Simulation summary

| Formula | Symmetry | Case | Method | Result | experimental value |
|---|---|---|---|---|---|
| ordered W0.75Mo0.25Te2 | Pm | +1.5% uniaxial strain along [001] | LDA+SOC | density of states within about 0.4 eV of the Fermi level 0.324 states/eV per atom | - |
| bismuth oxyselenide (Bi2O2Se) | I4/mmm | -2.4% uniaxial strain along [001] | PBEsol | energy relative to the unstrained cell 3.865 meV/atom; uniaxial stress, positive in tension -2.692 GPa | - |
| Ni2GeSi | Pmn21 | - | PBEsol | longest distance from Ni to its first shell of neighbours 2.840 Å | - |
| palladium monosilicide (PdSi) | Fm-3m | at 1.5 GPa | r2SCAN | density of states within about 0.2 eV of the Fermi level 0.514 states/eV per atom; mean Fermi velocity 9.807 10⁵ m/s | - |
| strontium (Sr) | Im-3m | - | optB88-vdW | volume 54.4 Å³ per atom | Sr (Fm-3m): volume = 56.32 Å³/atom (diffraction) |
| LiSbHf2O6 | I-42m | at 8 GPa | PBE | hole mass (harmonic mean over directions) 1.117 m_e | - |
| aluminium nitride (AlN) | - | - | PBEsol | lattice constant a 3.114 Å; lattice constant c 4.984 Å; density 3.253 g/cm³; mean distance to the nearest neighbour 1.891 Å; shortest distance from Al to another atom 1.891 Å | a = 3.112, c = 4.981 Å (wurtzite), density = 3.2 g/cm³ (theoretical density) |
| MoNiCuAl | Pmmm | +0.5% biaxial strain in the (001) plane | PET-OMAD-S (machine-learned potential) | volume 12.9 Å³ per atom | - |
| ThCu2Sn2 | P4/nmm | -2% biaxial strain in the (001) plane | r2SCAN | volume 20.4 Å³ per atom | - |
| magnesium titanium trioxide (MgTiO3) | C2/m | +3% biaxial strain in the (001) plane, other dimensions held | rigid-ion Morse (force field) | energy relative to the unstrained cell 18.50 meV/atom; mean in-plane stress, positive in tension 8.194 GPa | - |
| Zr2Nb3N5 | R-3m | at 4.5 GPa | PBE | calculated band gap 0.00 eV | - |
| Li2TaNbO6 | C2 | +2% biaxial strain in the (100) plane, other dimensions held | PBEsol | hole mass (harmonic mean over directions) 1.579 m_e; energy relative to the unstrained cell 4.263 meV/atom; mean in-plane stress, positive in tension 3.214 GPa | - |
| CdZnSi2O6 | R3 | +1.5% uniaxial strain along [1-100] | PBEsol | lattice constant c 14.45 Å; density 5.576 g/cm³; mean distance to the nearest neighbour 1.841 Å; shortest distance from Zn to its first shell of neighbours 1.956 Å; longest distance from Zn to its first shell of neighbours 1.968 Å; mean transverse strain -0.445 % | - |
| Ga4Se3S | P3m1 | -1% biaxial strain in the (0001) plane | HSEsol | calculated smallest direct gap 1.934 eV | - |
| CsTiTeSe | Pmm2 | - | LDA | density of states within about 0.2 eV of the Fermi level 0.810 states/eV per atom; mean Fermi velocity 1.293 10⁵ m/s; spin polarisation near the Fermi level 87.66 %; largest spin moment on one atom 0.769 μB | - |
| rock salt barium monosulfide | - | -1% uniaxial strain along [110] | PBEsol | lowest optical phonon at the zone centre (negative if imaginary) 145.4 cm⁻¹ | - |